Computed values

1. Cr2Nd2GeS8 [Cmc2_1]: PBE volume 21.3 Å³/atom
2. Chevrel-phase TlMo6S8: r2SCAN density of states within about 0.4 eV of the Fermi level 0.573 states/eV per atom
3. Cr2Te3 [R-3]: LDA volume 21.8 Å³/atom; vs lab value: Cr2Te3 (P-31c): volume 24.27 Å³/atom (diffraction)
4. CoSrNO2 [P4/mmm], +2.4% uniaxial strain along [110]: PBEsol (remark: doubtful) spin polarisation near the Fermi level -39.22 %